DFT results

trigonal ZrMo3S5Te3 (space group P3m1) / r2SCAN+D3(BJ) / formation energy -0.83 eV/atom
rhombohedral neodymium iridium oxide (Nd6IrO12) (space group R-3) / SevenNet-0 (machine-learned potential) / formation energy -2.86 eV/atom
tetragonal Au5SiP (space group P4/mmm) / BLYP / formation energy 0.23 eV/atom
tetragonal ZrTiNi2Cu2In2 (space group P-4m2) / r2SCAN / formation energy -0.33 eV/atom
rhombohedral strontium lanthanum titanium oxide (SrLa2TiO6) (space group R-3) / HSE06 / formation energy -3.30 eV/atom
rhombohedral ordered In0.4Al0.6Sb (space group R3m) / PET-OMAD-S (machine-learned potential) / formation energy -0.09 eV/atom
orthorhombic Pt3Pd3Ge2Si (space group Amm2) / LAK (remark: doubtful: it includes the strain energy of another functional's geometry) / formation energy -0.48 eV/atom
PdSnSeS2 (space group C2/m) / rVV10 / formation energy -0.38 eV/atom
trigonal barium cadmium fluoride (Ba2CdF6) (space group P-3m1) / HSE06 / formation energy -3.42 eV/atom
orthorhombic Mo4C3Si (space group Pmm2) / SevenNet-l3i5 (machine-learned potential) / formation energy -0.01 eV/atom
triclinic BaAg2SiS3Se (space group P1) / PET-OMat-S+D3(BJ) (machine-learned potential) / formation energy -0.94 eV/atom
rhombohedral vanadium niobium nitride (VNb5N6) (space group R32) / HSE06 (remark: doubtful: it includes the strain energy of another functional's geometry) / formation energy -1.26 eV/atom
hexagonal Ti4In3 intermetallic (space group P6/mmm) / SCAN+rVV10 / formation energy -0.15 eV/atom
Ga3AlSeS5 (space group Cm) / PBEsol / formation energy -0.75 eV/atom
cubic Au6BSn2 (space group Fm-3m) / r2SCAN+rVV10 / formation energy 0.17 eV/atom
trigonal Mg3Pd4In2 intermetallic (space group P-3m1) / r2SCAN+SOC / formation energy -0.63 eV/atom
trigonal sodium indium sulfide (NaInS2) (space group P3m1) / RPA@r2SCAN / formation energy -1.10 eV/atom
tetragonal lithium yttrium aluminum oxide (Li2YAlO4) (space group I-42m) / RPA@r2SCAN / formation energy -3.06 eV/atom
monoclinic SnZr2S2Se4 (space group C2) / HSE06+D3(BJ) / formation energy -1.20 eV/atom
tetragonal Ta2MoC2Si (space group I4mm) / rev-vdW-DF2 (remark: doubtful: it includes the strain energy of another functional's geometry) / formation energy -0.21 eV/atom
orthorhombic MoW2Co intermetallic (space group Ama2) / r2SCAN / formation energy 0.15 eV/atom
rhombohedral perovskite LaCoO3 / r2SCAN / formation energy -2.55 eV/atom [expt.: formation enthalpy -1232 kJ/mol, or -2.554 eV/atom (powder, 298.15 K, acid solution calorimetry)]
trigonal sodium rhodium sulfide (NaRhS2) (space group P-3m1) / RPA@r2SCAN / formation energy -0.97 eV/atom
tetragonal PtPd2Ga intermetallic (space group P4/mmm) / r2SCAN+SOC / formation energy -0.45 eV/atom
hexagonal zirconium platinum aluminum germanide (Zr3PtAl3Ge2) (space group P-62m) / r2SCAN / formation energy -0.82 eV/atom
orthorhombic W3SnSe4Te4 (space group Pmm2) / rVV10 / formation energy -0.03 eV/atom
orthorhombic Sc3InO4Cl2Br2 (space group Fmm2) / r2SCAN+D3(BJ) / formation energy -2.83 eV/atom
tetragonal Rh4NiRuAl6 intermetallic (space group I4/mmm) / r2SCAN / formation energy -1.03 eV/atom
cubic CuSn2 intermetallic (space group Fm-3m) / r2SCAN+rVV10 / formation energy 0.06 eV/atom
monoclinic CaAuInGa intermetallic (space group C2/m) / WC (remark: doubtful: it includes the strain energy of another functional's geometry) / formation energy -0.61 eV/atom
monoclinic YSbO4 (space group P2_1/c) / PBEsol / formation energy -2.41 eV/atom
cubic ScAuZnIn intermetallic (space group F-43m) / PBEsol / formation energy -0.49 eV/atom